Simulation summary

When tetragonal LaFeGe (lanthanum iron germanide) (P4/nmm) is calculated with DFT (r2SCAN), the elastic constant C33 is 64.68 GPa, the elastic constant C44 is 18.95 GPa, the Poisson's ratio (Hill average) is 0.269, the longitudinal speed of sound in a polycrystal is 3.935 km/s, the transverse speed of sound in a polycrystal is 2.214 km/s and the elastic Debye temperature is 267.4 K.
When trigonal Li2LaYCu4P4 (P-3m1) (1 + 1 superlattice) is calculated with hybrid DFT (HSE06), the density of states within about 0.4 eV of the Fermi level is 0.045 states/eV per atom.
We ran DFT (r2SCAN) on tetragonal Mo-W-V compound MoWV8 (P4/m) (1 + 1 superlattice) and found that its formation energy is -0.05 eV/atom.
When damiaoite (PtIn2) is calculated with hybrid DFT (HSE06), the Poisson's ratio (Hill average) is 0.361, the longitudinal speed of sound in a polycrystal is 3.721 km/s, the transverse speed of sound in a polycrystal is 1.736 km/s and the elastic Debye temperature is 208.0 K.
We ran DFT-PBEsol on tetragonal In2AsP (P4/nmm) (2 + 2 superlattice) and found that its volume is 21.5 Å³/atom.
We ran WC on orthorhombic BiNbO4 (bismuth niobium oxide) (Cmc21) and found that its mean electron effective mass is 0.68 m_e.
We ran DFT (r2SCAN) on tetragonal HfZrSiGeSe8 (I-4) (1 + 1 superlattice) and found that its density of states within about 0.4 eV of the Fermi level is 0.196 states/eV per atom.
When Fe3CuBi2Sb2Te4 (Pm) (1 + 1 superlattice) is calculated with DFT (r2SCAN) (remark: not the ground state), the mean distance from Sb to its nearest neighbour is 2.566 Å and the mean distance from Bi to its nearest neighbour is 2.676 Å.
When bcc Au is calculated with hybrid DFT (HSE06), the volume is 17.6 Å³/atom. Experiment gives Au (Fm-3m) a volume of 16.96 Å³/atom (diffraction).
When orthorhombic YLuBiO2 (yttrium lutetium bismuth oxide) (Cmme) (2 + 2 superlattice) is calculated with DFT (r2SCAN), the volume is 19.6 Å³/atom.
We ran mBEEF on hexagonal ScIr3B2 (scandium iridium boride) (P6/mmm) and found that its density of states within about 0.4 eV of the Fermi level is 0.335 states/eV per atom.
We ran DFT-PBEsol on tetragonal La-Co-Ga-Bi compound LaCoGa2Bi (P4/mmm) and found that its bulk modulus is 76 GPa.